DFT results

Formula, Symmetry, experiment, Theory, Result
cubic CsI₃Pb, -, CsI3Pb (Pnma): formation enthalpy = -538.9 kJ/mol (solution calorimetry in DMSO), r²SCAN+rVV10, ΔE_hull 59 meV/atom; crystal binding energy relative to isolated atoms 2.79 eV atom⁻¹; density 4.86 g/cm3; DFT+SOC formation energy -1.082 eV atom⁻¹
AlAs₂KO₇, No. 2, "density = 3.712 g/cm³ (triclinic, calculated from lattice parameters, X-ray diffraction)", r2SCAN meta-GGA, ΔE_hull 0.0 meV/atom; crystal binding energy relative to isolated atoms 4.71 eV atom⁻¹; density 3.69 g/cm3